Calculated properties

Q: What does r2SCAN give for ZrO<sub>2</sub> (polar orthorhombic, No. 29) doped with La and Ta on 6.25% and 6.25% of the cation sites respectively ((001) thin film under -2% biaxial strain, one quasirandom Zr<sub>28</sub>La<sub>2</sub>Ta<sub>2</sub>O<sub>64</sub> supercell) (remark: not checked against measurements)?
A: The a lattice parameter is 5.202 Å, the cell parameter b is 5.005 Å and the c lattice parameter is 5.201 Å.

Q: What does r2SCAN give for AlB2-type BaGa<sub>2</sub>?
A: The unit-cell parameter a is 4.410 Å and the unit-cell parameter c is 5.139 Å.
When BaGa2 (P6/mmm) is measured, a = 4.432, c = 5.064 Å (AlB2 type).

Q: What does LDA give for Pca2₁ ZrO<sub>2</sub> with 6.25% Ce on the cation sites ((111) thin film under -3% biaxial strain, one quasirandom Zr<sub>30</sub>Ce<sub>2</sub>O<sub>64</sub> supercell) (remark: not checked against measurements)?
A: The a lattice parameter is 5.155 Å, the cell parameter b is 5.000 Å and the c lattice parameter is 5.025 Å.

Task: estimate the r2SCAN+rVV10 result for perovskite CaHfO3 ((111) film at +2% biaxial strain, space group P21/c, pseudocubic axes a ≤ b ≤ c) (remark: not checked against measurements).
Answer: unit cell parameter a 3.992 Å, unit-cell edge length b 3.992 Å, unit cell parameter c 4.023 Å, V/f.u. 64.04 Å^3, mean octahedron–anion–octahedron bond angle 146.7 deg and maximum absolute deviation of the lattice angles α, β, γ from 90° 1.8 deg

Q: What does PBEsol give for layered hexagonal (held flat) GaN with Lu on 16.7% of the cation sites (clamped to the wurtzite phase's (0001) plane at -3% biaxial strain, one quasi-random Ga40Lu8N48 cell) (remark: not checked against measurements)?
A: The a lattice parameter is 3.171 Å and the c lattice parameter is 5.836 Å.

Q: What does HSE06 give for HfO<sub>2</sub> (polar orthorhombic, No. 29) doped with Gd and Ta on 6.25% and 6.25% of the cation sites respectively (no applied stress, one SQS realization with cell contents Hf<sub>28</sub>Gd<sub>2</sub>Ta<sub>2</sub>O<sub>64</sub>) (remark: not checked against measurements)?
A: The a lattice parameter is 5.258 Å, the cell parameter b is 5.053 Å and the c lattice parameter is 5.079 Å.

Task: estimate the r2SCAN result for wurtzite-structure GaN containing 8.33 at.% zinc and 4.17 at.% tantalum relative to total cations (no applied stress, one SQS realization with cell contents Ga<sub>42</sub>Zn<sub>4</sub>Ta<sub>2</sub>N<sub>48</sub>) (remark: not checked against measurements).
Answer: a lattice parameter 3.202 Å and c lattice parameter 5.203 Å

Q: What does r2SCAN give for Ti<sub>2</sub>CN in I4<sub>1</sub>/amd?
A: The unit-cell parameter a is 4.277 Å and the unit-cell parameter c is 8.592 Å.

Q: What does r2SCAN give for W in Pm-3n?
A: The unit-cell parameter a is 5.054 Å.
Experimentally, it has a = 5.051 Å (β-W (A15)).

Task: estimate the r2SCAN result for Hf<sub>3</sub>Sb in I-4.
Answer: unit-cell parameter a 11.202 Å and unit-cell parameter c 5.665 Å
When it is measured, a = 11.19, c = 5.636 Å (Fe3P type, X-ray powder diffraction).

Task: estimate the r2SCAN result for Sr<sub>2</sub>Nb<sub>5</sub>O<sub>9</sub> in P4/mmm.
Answer: unit-cell parameter a 4.150 Å and unit-cell parameter c 12.039 Å
As measured, Sr2Nb5O9 (P4/mmm) has a = 4.141, c = 12.044 Å (X-ray diffraction).

Q: What does r2SCAN+rVV10 give for polar orthorhombic (Pca21) ZrO2 with Al on 12.5% of the cation sites, Ti on 6.25% of the cation sites and compensating vacancies on 3.12% of the O sites (stress-free, one quasi-random Zr26Al4Ti2O62 cell) (remark: not checked against measurements)?
A: The a lattice parameter is 5.255 Å, the cell parameter b is 4.993 Å and the c lattice parameter is 5.072 Å.

Q: What does HSE06 give for polar orthorhombic (Pca21) ZrO2 with Y on 12.5% of the cation sites and F on 6.25% of the anion sites (stress-free, one quasi-random Zr28Y4O60F4 cell) (remark: not checked against measurements)?
A: The a lattice parameter is 5.295 Å, the cell parameter b is 5.098 Å and the c lattice parameter is 5.138 Å.

Task: estimate the r2SCAN+rVV10 result for B-doped layered hexagonal AlN (4.17% of cation sites, layers held flat) (Al<sub>46</sub>B<sub>2</sub>N<sub>48</sub> SQS supercell, one configuration, coherent with wurtzite (0001) at +1% biaxial strain) (remark: not checked against measurements).
Answer: a lattice parameter 3.113 Å and c lattice parameter 4.419 Å

Task: estimate the r2SCAN result for polar orthorhombic HfO<sub>2</sub> (space group 29) with cation-site Er at 6.25% and compensating O vacancies on 1.56% of the O sublattice ((111) thin film under 0% biaxial strain, one quasirandom Hf<sub>30</sub>Er<sub>2</sub>O<sub>63</sub> supercell) (remark: not checked against measurements).
Answer: a lattice parameter 5.255 Å, cell parameter b 5.046 Å and c lattice parameter 5.093 Å

Task: estimate the r2SCAN+rVV10 result for polar orthorhombic HfO<sub>2</sub> (S.G. 29, Pca21), 1.56% O site vacancies, uncompensated ((111) film under +2% biaxial epitaxial strain, Hf<sub>32</sub>O<sub>63</sub> cell) (remark: not checked against measurements).
Answer: a lattice parameter 5.276 Å, cell parameter b 5.060 Å and c lattice parameter 5.070 Å

Q: What does r2SCAN+rVV10 give for wurtzite GaN with Mg on 4.17% of the cation sites and Ta on 2.08% of the cation sites (stress-free, one quasi-random Ga45Mg2TaN48 cell) (remark: not checked against measurements)?
A: The a lattice parameter is 3.191 Å and the c lattice parameter is 5.183 Å.

Task: estimate the HSE06 result for wurtzite Al0.67Sc0.33N with Ge on 12.5% of the cation sites and compensating vacancies on 4.17% of the cation sites (stress-free, one quasi-random Al24Sc16Ge6N48 cell) (remark: not checked against measurements).
Answer: a lattice parameter 3.274 Å and c lattice parameter 5.020 Å

Q: What does LDA give for polar orthorhombic (Pca21) Hf0.5Zr0.5O2 with Ti on 6.25% of the cation sites ((001) film at 0% biaxial strain, one quasi-random Hf15Zr15Ti2O64 cell) (remark: not checked against measurements)?
A: The a lattice parameter is 5.185 Å, the cell parameter b is 4.976 Å and the c lattice parameter is 4.998 Å.

Q: What does PBEsol give for cubic (B1) Al<sub>0.75</sub>Sc<sub>0.25</sub>N with 6.25% Be on the cation sublattice and 2.08% compensating vacancies on the N sublattice (no applied stress, one SQS realization with cell contents Al<sub>33</sub>Sc<sub>12</sub>Be<sub>3</sub>N<sub>47</sub>) (remark: not checked against measurements)?
A: The a lattice parameter is 4.170 Å.

Task: estimate the PBEsol result for Heusler Pd<sub>2</sub>ZrAl in Fm-3m (remark: the lattice has imaginary phonons at 295 K in one or more functionals).
Answer: unit-cell parameter a 6.3841 Å
Experimentally, Pd2ZrAl (Fm-3m) has a = 6.406 Å (polycrystal, powder XRD).

Task: estimate the r2SCAN+rVV10 result for layered hexagonal (held flat) Al0.83Sc0.17N with Ga on 50% of the cation sites (stress-free, one quasi-random Ga24Al16Sc8N48 cell).
Answer: a lattice parameter 3.372 Å and c lattice parameter 4.443 Å

Q: What does PBEsol give for Ru?
A: The unit-cell parameter a is 2.691 Å and the unit-cell parameter c is 4.248 Å.
As measured, it has a = 2.71 Å (hcp).

Q: What does r2SCAN give for Al<sub>0.75</sub>Sc<sub>0.25</sub>N:Hf,C (layered hexagonal, planarity enforced, Hf = 8.33% of cations, C = 8.33% of anions) (no applied stress, one SQS realization with cell contents Al<sub>32</sub>Sc<sub>12</sub>Hf<sub>4</sub>C<sub>4</sub>N<sub>44</sub>) (remark: not checked against measurements)?
A: The a lattice parameter is 3.441 Å and the c lattice parameter is 4.351 Å.

Task: estimate the PBEsol result for a (110)-oriented rock-salt SrO/BaO superlattice (P4mm phase, stress-free 1/1 cation-layer sequence, a ≤ b along the pseudocubic axes) (remark: not checked against measurements).
Answer: unit cell parameter a 5.303 Å, unit-cell edge length b 5.303 Å, unit cell parameter c 5.391 Å and V/f.u. 37.90 Å^3

Task: estimate the HSE06 result for wurtzite-structure ZnO containing 8.33 at.% lithium and 8.33 at.% indium relative to total cations (no applied stress, one SQS realization with cell contents Zn<sub>40</sub>Li<sub>4</sub>In<sub>4</sub>O<sub>48</sub>) (remark: not checked against measurements).
Answer: a lattice parameter 3.279 Å and c lattice parameter 5.209 Å

Q: What does PBEsol give for wurtzite-structure AlN containing 12.5 at.% zinc and 12.5 at.% silicon relative to total cations (no applied stress, one SQS realization with cell contents Al<sub>36</sub>Zn<sub>6</sub>Si<sub>6</sub>N<sub>48</sub>) (remark: not checked against measurements)?
A: The a lattice parameter is 3.108 Å and the c lattice parameter is 5.004 Å.

Q: What does RPBE give for hcp Mg?
A: The unit-cell parameter a is 3.230 Å and the unit-cell parameter c is 5.245 Å.
In experiments on Mg (P63/mmc), a = 3.209, c = 5.211 Å (hcp).

Task: estimate the HSE06 result for ZrO<sub>2</sub> (polar orthorhombic, No. 29) doped with Y and Nb on 3.12% and 3.12% of the cation sites respectively (no applied stress, one SQS realization with cell contents Zr<sub>30</sub>YNbO<sub>64</sub>) (remark: not checked against measurements).
Answer: a lattice parameter 5.274 Å, cell parameter b 5.061 Å and c lattice parameter 5.088 Å

Q: What does r2SCAN give for polar orthorhombic ZrO<sub>2</sub> (space group 29) with cation-site Gd at 6.25% and compensating O vacancies on 1.56% of the O sublattice ((111) thin film under -2% biaxial strain, one quasirandom Zr<sub>30</sub>Gd<sub>2</sub>O<sub>63</sub> supercell) (remark: not checked against measurements; the polar phase is strongly distorted)?
A: The a lattice parameter is 5.209 Å, the cell parameter b is 5.098 Å and the c lattice parameter is 5.146 Å.

Q: What does r2SCAN give for polar orthorhombic ZrO<sub>2</sub> (space group 29) with cation-site Ba at 6.25% and compensating O vacancies on 3.12% of the O sublattice ((111) thin film under -2% biaxial strain, one quasirandom Zr<sub>30</sub>Ba<sub>2</sub>O<sub>62</sub> supercell) (remark: not checked against measurements)?
A: The a lattice parameter is 5.294 Å, the cell parameter b is 5.039 Å and the c lattice parameter is 5.131 Å.

Task: estimate the PBEsol result for an anatase cell of 8 TiO<sub>2</sub> units with 1 of its oxygen atoms replaced by sulfur (stress-free, space group P1, the ideal anatase cell's axes a ≤ b) (remark: not checked against measurements; functionals give different space groups).
Answer: unit cell parameter a 3.777 Å, unit-cell edge length b 3.839 Å, unit cell parameter c 9.674 Å, V/f.u. 35.07 Å^3 and maximum absolute deviation of the lattice angles α, β, γ from 90° 1.0 deg